Q: What does DFT-PBEsol give for Zn on the In site (Zn_In) in AlInO3 in #161 (site fraction 1/8)?
A: The lattice constant a is 5.121 Å, the lattice constant c is 13.32 Å, the mean distance from the doped site to its 6 nearest neighbours is 2.143 Å and the change in volume per atom is -0.841 %.

Q: What does DFT-PBEsol give for Hf substituting for In (next to 3 As and 1 P) in InGaPAs in Cm (12.5% Hf)?
A: The lattice constant a is 13.43 Å, the lattice constant b is 4.050 Å, the lattice constant c is 7.133 Å, the mean distance from the doped site to its 4 nearest neighbours is 2.556 Å and the change in volume per atom is 0.177 %.

Task: estimate the DFT-PBE result for N substituting for O (next to 1 Nb, 1 Pb and 1 Sc) in ScPb2NbO6 in Amm2 (16.7% N).
Answer: lattice constant a 8.320 Å, lattice constant b 5.824 Å, lattice constant c 6.000 Å, mean distance from the doped site to its 3 nearest neighbours 2.222 Å and change in volume per atom 1.066 %

Q: What does DFT-PBE give for Sn on the In site (Sn_In) (site 2 of 6) in In8TeSeS6 in #8 (Sn doping level: 6.25%)?
A: The lattice constant a is 9.536 Å, the lattice constant b is 8.185 Å, the lattice constant c is 12.00 Å, the mean distance from the doped site to its 4 nearest neighbours is 2.828 Å and the change in volume per atom is -3.139 %.

Q: What does DFT-PBEsol give for zinc-blende InN?
A: The lattice constant a is 4.989 Å, the density is 6.892 g/cm³, the mean distance to the nearest neighbour is 2.160 Å and the mean distance from In to its 4 nearest neighbours is 2.160 Å.
When InN (F-43m) is measured, a = 4.98 Å (3C, 298 K) and the density is 6.97 g/cm³ (cubic, X-ray).

Task: estimate the DFT-PBE result for Pb on the Ga site (Pb_Ga) in PtInGa in #216 (site fraction 1/8).
Answer: lattice constant a 6.330 Å, mean distance from the doped site to its 4 nearest neighbours 2.834 Å and change in volume per atom 2.981 %

Task: estimate the rev-vdW-DF2 result for WMo3STe7 in #156.
Answer: lattice constant a 3.488 Å and lattice constant c 27.69 Å

Task: estimate the DFT-PBEsol result for Hf substituting for Zr in ZrNb3C4 in R-3m (1 in 4).
Answer: lattice constant a 3.178 Å, lattice constant c 31.19 Å, mean distance from the doped site to its 6 nearest neighbours 2.285 Å and change in volume per atom -0.235 %

Q: What does DFT-PBEsol give for W3GeSi5 in #8?
A: The lattice constant a is 8.509 Å, the lattice constant b is 3.220 Å and the lattice constant c is 9.677 Å.

Task: estimate the DFT-PBEsol result for LaYNb2O8 in #5.
Answer: lattice constant a 7.117 Å, lattice constant b 11.15 Å, lattice constant c 5.104 Å, density 5.869 g/cm³, mean distance to the nearest neighbour 1.954 Å and β of the conventional cell 130.8 °

Q: What does r2SCAN+D3(BJ) give for WMo3S7Te in #156?
A: The lattice constant a is 3.211 Å and the lattice constant c is 25.19 Å.

Q: What does DFT-PBEsol give for Te on the As site (Te_As) in NaZnAs in #129 (doped with 25% tellurium and biaxially strained by +2.25% in the (001) plane)?
A: The lattice constant a is 4.217 Å, the lattice constant c is 7.139 Å, the mean distance from the doped site to its 4 nearest neighbours is 2.805 Å and the change in volume per atom is 2.855 %.

Q: What does DFT-PBE give for Pb4SnSe5 in #166?
A: The lattice constant a is 4.374 Å, the lattice constant c is 53.60 Å, the density is 7.529 g/cm³, the mean distance to the nearest neighbour is 3.086 Å and the shortest distance between two atoms is 3.047 Å.

Q: What does DFT-PBEsol give for Ti substituting for In in ScInN2 in P3m1 (16.7% Ti)?
A: The lattice constant a is 3.584 Å, the lattice constant c is 5.153 Å, the mean distance from the doped site to its 4 nearest neighbours is 1.930 Å and the change in volume per atom is -2.757 %.

Q: What does DFT-PBE give for Ag3O4 in #14?
A: The lattice constant a is 3.789 Å, the lattice constant b is 9.291 Å, the lattice constant c is 5.721 Å, the density is 6.598 g/cm³, the mean distance to the nearest neighbour is 2.064 Å and the β of the conventional cell is 104.4 °.
Experiment gives it a = 3.579, b = 9.208, c = 5.677 Å (X-ray diffraction, on the paper's own axes).

Q: What does DFT (LDA) give for Mn3Ga in #194?
A: The lattice constant a is 4.987 Å, the lattice constant c is 4.050 Å, the density is 8.928 g/cm³, the mean distance to the nearest neighbour is 2.436 Å and the shortest distance between two atoms is 2.416 Å.
In the lab, Mn3Ga (tetragonal, I4/mmm) shows a density of 7184 kg/m³ (300 K, from X-ray cell).